La2LuCl9 in P63 was studied in HSE06, where its calculated least direct gap equals 6.28 eV, its density equals 3.34 g/cm³ and its energy above competing phases equals 67 meV/atom.

Within r²SCAN, orthorhombic Sr2Co2O5 in Pmmm is found to have a largest atomic moment of 2.57 μB and a lead of parallel spins over the best other order of -273 meV per magnetic atom. When SrCoO2.5 (Ima2) is measured, the ordered moment is 3.12 μB (for Co, give or take 0.13, the larger of two, on the octahedral site, at 10 K, by neutron diffraction, on a powder).

Within r²SCAN, Lu2Ni8Be9 in R-3m is found to have a net moment of 0.0 μB/atom.

CsHSO3 in R3m was studied in PBE, where its volume equals 19 Å³/atom.